First-principles data

When Al2 As4 Ga4 P1 Sb1 in Cm is calculated with r2SCAN meta-GGA, the calculated minimum direct band gap is 1.068 eV. We ran vdW-DF-cx on O1 Pb1 Se2 Si1 in P212121 and found that its calculated minimum direct band gap is 1.924 eV. When La4 O12 Ti3 in R-3 (+1.6% biaxial strain in the (0001) plane, other dimensions held) is calculated with GW (G0W0@HSE06), the calculated minimum direct band gap is 4.901 eV. When unstrained La4 O12 Ti3 (R-3) is measured, the band gap is 3.9 eV (powder, diffuse reflectance). We ran DD-RSH-CAM on AgAl2S3I in Cm and found that its calculated minimum direct band gap is 3.644 eV. When Cs1 La1 S2 in R-3m is calculated with HSE06@PBE, the calculated minimum direct band gap is 3.597 eV. When C10H7F2N3O in P-1 (at 0.5 GPa) is calculated with HSE03, the calculated minimum direct band gap is 4.144 eV. We ran HSE06 hybrid DFT on RbPbRhF6 in F-43m (on the lattice of RbBaRhF6) and found that its calculated minimum direct band gap is 3.849 eV. We ran HSE06 hybrid DFT on S1 Zn1 in P3m1 and found that its calculated minimum direct band gap is 3.414 eV. In experiments on S1 Zn1 (zincblende, F-43m), the band gap is 3.68 eV (300 K). When Pb8S5Se3 in C2/m (C2/m order with 46% unlike pairs) is calculated with r2SCAN meta-GGA, the calculated minimum direct band gap is 0.689 eV. We ran HLE17 on Ag2CdSiS3Te in Cm (+2.4% biaxial strain in the (001) plane) and found that its calculated minimum direct band gap is 1.443 eV. When Bi1 Sb1 Sn1 Te4 in P21/m is calculated with HSE06 hybrid DFT, the calculated minimum direct band gap is 0.671 eV. We ran HSE06 hybrid DFT on At2 Pb1 in P63mc and found that its calculated minimum direct band gap is 2.154 eV. When C22H32O4 in P-1 is calculated with PBEsol+D3(BJ), the calculated minimum direct band gap is 2.755 eV. When Rb3K2AgSb2 in R-3m is calculated with evGW0@r2SCAN, the calculated minimum direct band gap is 2.110 eV. We ran RS-DDH on N in R-3c (remark: doubtful: the pseudopotential, basis or grid may have caused an error) and found that its calculated minimum direct band gap is 13.99 eV. As measured, N2 (Pa-3) has an optical gap of 8.5 eV (film, 6 K, VUV absorption). We ran MVS on Hg2 Mg2 S1 Se3 in P3m1 and found that its calculated minimum direct band gap is 1.517 eV. We ran HSE06+D3(BJ) on HfSe3 in P21/m (-2% biaxial strain in the (001) plane) and found that its calculated minimum direct band gap is 1.080 eV. We ran DFT (PBEsol) on Ga1 Ge1 K1 O4 in I-4 and found that its calculated minimum direct band gap is 2.180 eV. We ran HSEsol on orthorhombic BeSiN2 and found that its calculated minimum direct band gap is 6.550 eV. When Al4 C1 O4 in Cmc21 (+1% uniaxial strain along [100], other dimensions held) is calculated with r2SCANh, the calculated minimum direct band gap is 5.104 eV and the median energy of optical excitations is 10.47 eV. We ran DD-RSH-CAM on C18H10S4 in P-1 and found that its calculated minimum direct band gap is 2.191 eV. We ran GW (G0W0@r2SCAN) on Br1 Mg1 Sb1 Te2 in C2/m and found that its calculated minimum direct band gap is 2.207 eV. We ran HSE06+D3(BJ) on C6H8N3S5Re in P-1 and found that its calculated minimum direct band gap is 2.237 eV, its VRH shear modulus G is 5.01 GPa, its Young's modulus (Voigt–Reuss–Hill average) is 13.35 GPa and its Voigt-Reuss-Hill Poisson ratio ν_VRH is 0.333. When Bi4 Hf1 Pt4 Zr2 in I-42m is calculated with HLE17, the calculated minimum direct band gap is 0.697 eV.